DFT results

According to GGA-PBE, NbC in P6$_3$/mmc, no. 194 has a ΔE$_f$ of -0.49 eV/atom. As measured, NbC (Fm-3m) has a formation enthalpy of -138.9 kJ/mol, or -0.7198 eV/atom (298 K). At the r2SCAN+rVV10 level, Bi3Se4 in R-3m shows a ΔE$_f$ of -0.34 eV/atom. When it is measured, the formation enthalpy is -204.5 kJ/mol (powder, 298 K, EMF of concentration cells). According to r2SCAN+D4, As4P3I3 in Cm (remark: doubtful: it includes the strain energy of another functional's geometry) has a ΔE$_f$ of 0.21 eV/atom. According to GGA-PBEsol, FeTi$_2$P$_2$Cl$_2$ in Cm, no. 8 (remark: doubtful) has a ΔE$_f$ of -0.88 eV/atom. At the PBE+D3 level, ordered Ge$_{0.5}$Si$_{0.5}$O$_2$ in Cmmm, no. 65 shows a ΔE$_f$ of -2.08 eV/atom. At the optB88-vdW level, ordered SnS$_{0.5}$Se$_{1.5}$ in Pc, no. 7 (remark: doubtful: it includes the strain energy of another functional's geometry) shows a ΔE$_f$ of -0.38 eV/atom. At the SevenNet-0 (machine-learned potential) level, Pd$_3$Au$_2$CuSn$_6$ in P$\bar{3}$m1, no. 164 shows a ΔE$_f$ of -0.35 eV/atom. At the GGA-PBEsol level, ordered Cd$_{0.5}$Hg$_{0.5}$S$_{0.5}$Te$_{0.5}$ in P3m1, no. 156 shows a ΔE$_f$ of -0.26 eV/atom. At the WC level, Pb$_3$Hf$_2$TiO$_9$ in Cm, no. 8 (remark: doubtful: it includes the strain energy of another functional's geometry) shows a ΔE$_f$ of -2.49 eV/atom. According to vdW-DF-cx, α-MoB$_2$ in P6/mmm, no. 191 (remark: doubtful: it includes the strain energy of another functional's geometry) has a ΔE$_f$ of -0.33 eV/atom. Experiment gives it a formation enthalpy of -96.2 kJ/mol (hexagonal, 298 K). At the optB88-vdW level, W2Mo2Se6TeS in P3m1 shows a ΔE$_f$ of -0.57 eV/atom. At the PET-OMat-S (machine-learned potential) level, ordered PbS$_{0.8}$Se$_{0.2}$ in Immm, no. 71 shows a ΔE$_f$ of -0.55 eV/atom. At the SevenNet-l3i5 (machine-learned potential) level, MoPb$_2$ in P6$_2$22, no. 180 (remark: doubtful: it relaxed to a cell whose proportions differ from the given one's by over 8%) shows a ΔE$_f$ of 0.78 eV/atom. At the PET-OMat-S (machine-learned potential) level, VS$_2$ in R$\bar{3}$m, no. 166 (remark: doubtful: it includes the strain energy of another functional's geometry) shows a ΔE$_f$ of -0.84 eV/atom. At the PET-OMat-S (machine-learned potential) level, Ag$_3$TaSe$_4$ in P$\bar{4}$3m, no. 215 shows a ΔE$_f$ of -0.45 eV/atom. According to r²SCAN, ordered GeS$_{0.5}$Se$_{0.5}$ in Pmn2$_1$, no. 31 (remark: doubtful: it includes the strain energy of another functional's geometry) has a ΔE$_f$ of -0.23 eV/atom. According to rVV10, WTi3Se5Te2S in P3m1 has a ΔE$_f$ of -0.72 eV/atom. At the r²SCAN level, ordered Cd$_{0.5}$Hg$_{0.5}$Te in R3m, no. 160 shows a ΔE$_f$ of -0.38 eV/atom. According to r2SCAN+D4, LuBa2Cu3O6 in P4/mmm (remark: doubtful: it includes the strain energy of another functional's geometry) has a ΔE$_f$ of -2.13 eV/atom. According to optB88-vdW, CaPd$_2$Ge$_2$ in I4/mmm, no. 139 (remark: doubtful: it includes the strain energy of another functional's geometry) has a ΔE$_f$ of -0.65 eV/atom. At the RPBE level, CaCu5-type LaCu$_5$ (remark: doubtful: it includes the strain energy of another functional's geometry) shows a ΔE$_f$ of -0.15 eV/atom. In experiments on it, the formation enthalpy is -75.7 kJ/mol (298 K). According to SCAN, CuCd$_2$ScS$_4$ in I$\bar{4}$2m, no. 121 (remark: doubtful: it includes the strain energy of another functional's geometry) has a ΔE$_f$ of -1.04 eV/atom. According to LDA, 1T-PtSe$_2$ in P$\bar{3}$m1, no. 164 (remark: doubtful: it includes the strain energy of another functional's geometry) has a ΔE$_f$ of -0.40 eV/atom. According to LDA, ordered SrZr$_{0.75}$Ti$_{0.25}$O$_3$ in Im$\bar{3}$m, no. 229 (remark: doubtful: it includes the strain energy of another functional's geometry) has a ΔE$_f$ of -3.61 eV/atom.